Simulation summary

Mn5Ga3 [Cmmm] by r2SCAN meta-GGA → max. atomic moment 3.54 μB, J_s 0.00 T, abs(P(E_F)) 0.00 %, energy change from FM to the most stable non-FM ordering -62 meV per magnetic atom
CdAlSbTe [Pca2_1] by r2SCANh (remark: without LO-TO splitting) → highest-frequency Γ mode without LO–TO splitting 320 1/cm
chalcopyrite LiGaTe2 [I-42d] by HSE06 with spin-orbit coupling → calculated bandgap energy 2.22 eV [experiment: band gap = 2.31 eV (chalcopyrite)]
VPt3 [Pm-3m] by r2SCAN meta-GGA → total magnetic moment per atom 0.34 μB per atom [experiment: saturation moment per atom = 0.025 μB (4.2 K, high-field magnetization to 150 kOe)]